Bi2OS2 (space group P4/nmm, tetragonal), atomically thin sheet, 2 layers
functional: HSE06@PBE
computed Eg: 1.0 eV
lab value: Bi2OS2 (P4/nmm): optical gap = 0.99 eV (from a Tauc plot that assumes a direct transition, at an unstated temperature, by diffuse reflectance, on a powder)

Ge3Si (space group Cm)
functional: HSEsol
computed Eg: 0.9 eV

wurtzite indium nitride (space group P63mc, hexagonal), (11-20) slab, 5.3 Å film
functional: DFT (PBE)
computed Eg: 0.4 eV
lab value: bulk InN (P63mc): band gap = 0.7 eV (300 K, direct)

Lu2Zr2O7 pyrochlore
functional: PBE0
computed Eg: 4.6 eV